CoTa<sub>5</sub> (P2/m, no. 10) | r²SCAN+rVV10 | magnetic moment: 0.14 μB/atom
ScGdO<sub>2</sub> (R-3m, no. 166), at 8 GPa | HSE06 | magnetic moment: 1.75 μB/atom
MnBaGe (P4/nmm, no. 129), at 4 GPa | PBEsol | magnetic moment: 0.77 μB/atom
ilmenite nickel titanium oxide, +4.5% uniaxial strain along [1-100], other dimensions held | r²SCAN0 (remark: not the ground state) | magnetic moment: 0.40 μB/atom; vs experiment: unstrained NiTiO3 (R-3): saturation moment per atom = 0.446 μB (in a saturating field, 1.5 K, pulsed-field magnetisation)
MoTiS<sub>3</sub>Te (P3m1, no. 156) | LDA | magnetic moment: 0.00 μB/atom
HfZrMn4 (F-43m), -1% uniaxial strain along [110] | TM | magnetic moment: 0.50 μB/atom
NiCo<sub>2</sub>Sc<sub>3</sub> (P4/mmm, no. 123) | rVV10 | magnetic moment: 0.14 μB/atom
RuLaBa<sub>2</sub>O<sub>6</sub> (P-1, no. 2), +1% biaxial strain in the (100) plane | r²SCAN (remark: not the ground state) | magnetic moment: 0.30 μB/atom
W2MnSe4Te2 (P3m1) | r²SCAN (remark: not the ground state) | magnetic moment: 0.33 μB/atom
InZnAgMn (P4mm, no. 99) | HISS | magnetic moment: 1.04 μB/atom
W<sub>2</sub>MoMn<sub>6</sub> (Fmmm, no. 69) | r²SCAN (remark: doubtful) | magnetic moment: 1.62 μB/atom
ilmenite-type manganese metastannate | r²SCAN+rVV10 (remark: not the ground state) | magnetic moment: 1.00 μB/atom
Ca2VNi2 (C2/m) | r²SCAN | magnetic moment: 0.00 μB/atom
NiPdSb (F-43m, no. 216), on the lattice of AuNiSb | MS2 | magnetic moment: 0.00 μB/atom
EuSrSb2As2 (Pm) | PBEsol+SOC | magnetic moment: 1.11 μB/atom
MnHg<sub>5</sub>Se<sub>2</sub>Te<sub>4</sub> (P3m1, no. 156) | r²SCAN+rVV10 (remark: not the ground state) | magnetic moment: 0.41 μB/atom
Heusler Co<sub>2</sub>MnGe, +1.6% uniaxial strain along [111], other dimensions held | rev-vdW-DF2+SOC | magnetic moment: 1.25 μB/atom; vs experiment: unstrained Co2MnGe (L21, Fm-3m): saturation moment per atom = 1.28 μB (spontaneous magnetisation at 4.2 or 5 K)
Zn<sub>2</sub>Pt<sub>2</sub>LaEu (P-3m1, no. 164) | HSE06 | magnetic moment: 1.23 μB/atom
EuMn2P2 (P-3m1) | PBEsol+U+SOC | magnetic moment: 2.10 μB/atom
NiZnO<sub>2</sub> (Pmmm, no. 47) | PBEsol | magnetic moment: 0.00 μB/atom
PdCo<sub>2</sub>FeN (P4/mmm, no. 123) | OFR2 | magnetic moment: 1.24 μB/atom
Ga<sub>2</sub>Ti<sub>2</sub>La (I4/mmm, no. 139), on the lattice of LaSc2Ga2 | PBEsol | magnetic moment: 0.37 μB/atom
MnBi<sub>2</sub>CuO<sub>6</sub> (C2/m, no. 12) | PBEsol+SOC (remark: not the ground state) | magnetic moment: 0.39 μB/atom
Sc2MnOs2Sn (P-3m1) | AM05 | magnetic moment: 0.49 μB/atom
NiCuTa (P6<sub>3</sub>/mmc, no. 194), on the lattice of TaIrNi | r²SCAN | magnetic moment: 0.00 μB/atom
MnV2 (I41/amd) | SCAN (remark: doubtful) | magnetic moment: 0.48 μB/atom
CsLiMnTe2 (I-4m2) | HSEsol (remark: not the ground state) | magnetic moment: 1.00 μB/atom
inverse Heusler GaCoFe<sub>2</sub> | HSE06 | magnetic moment: 1.90 μB/atom; vs experiment: GaCoFe2 (L2_1, Fm-3m): saturation moment per atom = 1.27 μB
Cu<sub>3</sub>SrO<sub>4</sub> (Cmmm, no. 65), -1.5% uniaxial strain along [010], other dimensions held | PBEsol+U (remark: doubtful) | magnetic moment: 0.12 μB/atom
SnZnNiCo (F-43m, no. 216) | r²SCAN | magnetic moment: 0.36 μB/atom
Cr<sub>2</sub>Sr<sub>2</sub>OSe<sub>2</sub>F<sub>2</sub> (I4/mmm, no. 139), at 12 GPa | r²SCAN-L | magnetic moment: 0.86 μB/atom
CoAlCa2O5 (P1, #1) | rev-vdW-DF2 (remark: not the ground state) | magnetic moment: 0.33 μB/atom